Computed values

[HSE] ordered TlAuSe1.5S0.5 [Amm2] (remark: doubtful): calculated minimum vertical band gap = 1.311 eV
[r2SCAN+SOC] ScHfAg [P21/m]: calculated VBM–CBM gap = 0.0 eV
[DFT-LDA] B2AsN [P-4m2], +1.5% biaxial strain in (001), no Poisson relaxation (remark: without LO-TO splitting): top zone-centre optical mode = 831 cm⁻¹
[PET-OMat-S (machine-learned potential)] MgCd2SSe2 [P3m1]: G_VRH = 32.52 GPa, aggregate Young's modulus Y (VRH) = 83.32 GPa, C11 = 108.5 GPa, C12 = 41.70 GPa, C13 = 40.87 GPa, C33 = 107.1 GPa
[r²SCAN] CdAlSbSe [R3m]: Debye temperature from elastic wave velocities = 239.7 K
[revTPSS] ordered CdS0.25Se0.75 [Pm]: calculated VBM–CBM gap = 0.9 eV
[rev-vdW-DF2] BaPdCuGa [R3m]: mean atomic volume = 24 Å^3/atom
[HSE] rock-salt boron nitride: calculated VBM–CBM gap = 2.4 eV; vs experiment: BN (hexagonal layered, P63/mmc): band gap = 6.08 eV (two-photon excitation spectroscopy)